Simulation summary

Compound  Space group  System  Functional  Calculated bandgap [eV]  observed
LaAgTi2O6  P4/mmm  -  GGA-PBEsol  1.80  -
Ba3SeTe2  P-6m2  -  HSE06@PBE  2.50  -
Cl2Na6STe  C2  -  HSE06@PBE  2.80  -
t-O2Zr  -  -2.25% axial strain in the [110] direction  GW (G0W0@PBE)  5.55  unstrained O2Zr (tetragonal, P42/nmc): band gap 5.8 eV
MgO  F-43m  on the lattice of ZnO  B3LYP  5.70  unstrained MgO (Fm-3m): band gap 7.8 eV
CSnTaV  Pmm2  external pressure of 10 GPa  r²SCAN  0.00  -
Co2NiRuSi4  R-3m  -1.2% axial strain in the [11-20] direction  GGA-PBEsol  0.00  -
Li2NbO6Ta  R-3  (11-20) plane strained biaxially by -4.5%  PBE0@PBE  5.31  -
MgZnO2  I41/amd  +0.5% uniaxial strain along [100]  GGA-PBEsol  1.86  Mg0.5Zn0.5O (alloy): band gap 4.5 eV (film, metastable solid solution)
Ge6Si5Sn  Pm  -1.6% axial strain in the [100] direction  GGA-PBE  0.29  -
Li2Rb2Se3Te  P3m1  external pressure of 0.5 GPa  GLLB-SC  1.79  -
BPS4  I222  -  HSE06@PBE  2.95  BPS4 (alloy, Ibam): band gap 3.3 eV (UV-vis-NIR spectroscopy)
ideal β-cristobalite GeO2  Fd-3m  -  GW (G0W0@PBEsol)  6.48  GeO2 (rutile, P42/mnm): band gap 4.68 eV (10 K, optical absorption)
GaSSeTl  -  sheet  MS2  1.39  -
C2PdRb2  P-3m1  -  HSE  2.37  optical gap 2.77 eV (at the absorption edge's inflection point, at an unstated temperature, by diffuse reflectance, on a powder)
SnSi3O8  Cmmm  -  AM05  3.05  -